DFT results

Crystal  Space group  System  Theory  Remark  Result  measured
Al  R-3c  -  PBEsol  -  volume per atom 16.7 Å3/atom  Al (Fm-3m): volume 16.41 Å³/atom (diffraction)
Na2MoO4  Fd-3m  -1% uniaxial strain along [001]  LAK  -  calculated bandgap energy 4.83 eV  unstrained Na2MoO4 (Fd-3m): optical gap 4.57 eV (absorption edge from [F(R)hv]^2 plot, UV-Vis diffuse reflectance)
chalcopyrite ZnSiAs2  -  (100) biaxial strain, ε = -2%  PBEsol+U  -  CBM effective mass 0.34 m₀  -
LiFeS2O8  C2/m  external pressure of 4 GPa  PBEsol  -  maximum atom-resolved spin moment 3.781 μ_B  LiFeS2O8 (P21/c) at ambient pressure: ordered moment 4.33 μB (for Fe, 1.85 K, neutron powder diffraction)
Ti2NBr  P-6m2  (0001) biaxial strain, ε = -2%  PBEsol  -  unit-cell parameter a 3.004 Å; c 6.518 Å; calculated density 6.181 g/cm3; average nearest-neighbor distance 2.274 Å; shortest Br–X distance (X in the first shell) 2.632 Å; distance from bromine to the furthest atom in its first coordination sphere 2.632 Å  -
CoCu  P-6m2  -  PBE  -  net spin moment 0.78 Bohr magnetons per atom  -
rutile TiO2  P42/mnm  -1.5% biaxial strain in the (100) plane  optB86b-vdW  -  strain energy 4.483 meV/atom; average in-plane stress (tensile positive) -4.436 GPa  -
Hf5CN4  I4/mmm  [110] axis strained uniaxially by -4.5%  PBE  -  strain averaged over the two transverse directions 0.761 %  -
KO3Br  R3m  (0001) biaxial strain, ε = -1%  PBEsol+D3  doubtful: it relaxed to a cell whose proportions differ from the given one's by over 8%  calculated direct gap Eg,dir 2.837 eV  -
GeSiO4  Cmmm  -  r2SCAN+D3(BJ)  -  calculated direct gap Eg,dir 4.162 eV  -
YInBN3  I4mm  -  PBE  doubtful: the gap is so narrow that the bands may be inverted  mh* (harmonic average over directions) 0.331 m₀  -
Ruddlesden–Popper Ba3Sn2O7  -  -  optB88-vdW  -  volume per atom 15.7 Å3/atom  -
PbGeSTe  R3m  -  PBE  -  CBM effective mass 0.15 m₀  -
MoSSe  -  2D form, +4.8% in-plane biaxial strain  GFN1-xTB (tight binding)  -  calculated direct gap Eg,dir 0.928 eV  -
A-La2O3  -  -  WC  doubtful  CBM effective mass 1.36 m₀  -
Ga3P2As  P3m1  -  PBE  -  mh* (harmonic average over directions) 0.147 m₀; G_VRH 47.50 GPa; Hill Young's modulus EH 116.4 GPa; stiffness matrix element C11 141.3 GPa; stiffness matrix element C12 39.01 GPa  -
fcc Ir  -  -  LDA  -  calculated density 23.20 g/cm3; average nearest-neighbor distance 2.690 Å; unit-cell parameter a 3.804 Å; average distance from the Ir site to its 12 nearest neighbors 2.690 Å  density 22.5 g/cm³ (cubic), a = 3.839 Å (fcc, synthetic)
AsCl3  P212121  -  HSE06@PBE  -  calculated bandgap energy 4.90 eV  -
LaRu2FeO6  R3  -  PBEsol  -  net spin moment 0.30 Bohr magnetons per atom  -
B1 LiH  -  +3% [110] uniaxial strain, lateral dimensions fixed  r2SCAN  without LO-TO splitting  maximum zone-center phonon frequency (no LO-TO splitting) 626 cm⁻¹  unstrained LiH (Fm-3m): highest zone-centre phonon 590.4 cm⁻¹ (zone-centre TO phonon)
HfZr2O6  P-3m1  at 2 GPa  PBEsol  -  mh* (harmonic average over directions) 0.705 m₀  -
CsBiF4  R-3m  at 6 GPa  HSE06@PBE  -  calculated bandgap energy 6.07 eV  -
TiNbN2  P-6m2  -  SevenNet-l3i5 (machine-learned potential)  without LO-TO splitting  maximum zone-center phonon frequency (no LO-TO splitting) 603 cm⁻¹  -
β-Si3N4  P63/m  +1.5% shear strain between [11-20] and [1-100]  GFN1-xTB (tight binding)  -  CBM effective mass 1.27 m₀  Si3N4 (amorphous): electron mass 0.5 m_e (film, approximate value)
MoGeSi  I4mm  (001) biaxial strain, ε = +0.8%  PET-OMat-S (machine-learned potential)  -  strain energy 2.286 meV/atom; average in-plane stress (tensile positive) 3.147 GPa  -
Ta2SeS  P-6m2  -  PBEsol  -  frequency of the lowest Γ-point optical mode (negative values denote imaginary frequencies) 104.1 cm⁻¹  -
TiVCSi  R3m  at the lattice parameters of ZrVCSi  r2SCAN  -  average nearest-neighbor distance 2.267 Å; average distance from the Ti site to its 3 nearest neighbors 2.141 Å  -
Ge2STe  Cm  [010] axis strained uniaxially by -3%  HSE06@PBE  -  calculated bandgap energy 0.42 eV  -
MoSe2  Pa-3  -  PBEsol  -  calculated bandgap energy 0.00 eV  MoSe2 (2H, P63/mmc): band gap 1.08 eV (300 K, photocurrent spectroscopy)
CdSnP2  R3m  -  PBEsol  -  density of states within about 0.2 eV of the Fermi energy 0.139 states/eV per atom  -
Ta6NbC7  Immm  (010) biaxial strain, ε = +2%  r2SCAN  -  density of states within about 0.4 eV of the Fermi energy 0.323 states/eV per atom; average in-plane stress (tensile positive) 15.02 GPa  -
Hg2Zn2S3Se  P3m1  at the lattice parameters of Cd2Zn2S3Se  PBEsol  -  frequency of the lowest Γ-point optical mode (negative values denote imaginary frequencies) 13.03 cm⁻¹  -